1. Tl3MnO4 (P63): DFT (r2SCAN) calculated band gap 1.55 eV
2. MnIn₂F₆ (Imma): hybrid DFT (HSE06) calculated band gap 3.51 eV
3. Li₆V₂O₇ (P-1): hybrid DFT (HSE06) calculated band gap 2.97 eV
4. SbCl4F (I-4): hybrid DFT (HSE06) calculated band gap 2.82 eV
5. beta-NaVO3 (Pnma): DD-RSH-CAM calculated band gap 6.89 eV; vs observed: NaVO3 (C2/c): band gap 3.1 eV (powder, 295 K, diffuse reflectance)
6. HfGe₂O₆ (P4₂/mnm): hybrid DFT (HSE06) calculated band gap 4.46 eV
7. Sb₂Se₂S (R-3m): r2SCAN+D4 calculated band gap 0.19 eV; vs observed: Sb2Se2S (alloy, Pnma): band gap 1.25 eV (nanostructure, optical absorption)
8. Ga₄GeS₄ (Pa-3): hybrid DFT (HSE06) calculated band gap 2.82 eV
9. Ca₄GdSe₅ (I4/m): hybrid DFT (HSE06) calculated band gap 0.00 eV
10. GaAl₂As₃ (Cc): DFT (r2SCAN) calculated band gap 1.79 eV
11. GaTa₃O₉ (Pmc2₁): TASK calculated band gap 4.00 eV
12. tetraindium tritelluride (In₄Te₃) (Pnnm): hybrid DFT (HSE06) calculated band gap 0.52 eV; vs observed: band gap 0.48 eV
13. LiDyO₂ (Pnma): r2SCAN0 (remark: 4f levels left out) calculated band gap 7.46 eV
14. LiZnBO3 (Cc): hybrid DFT (HSE06) calculated band gap 5.50 eV
15. SrAg₂SnS₄ (I222): hybrid DFT (HSE06) calculated band gap 1.11 eV
16. chalcopyrite LiInSe2 (I-42d): hybrid DFT (HSE06) calculated band gap 2.58 eV; vs observed: LiInSe2 (Pna21): band gap 2.85 eV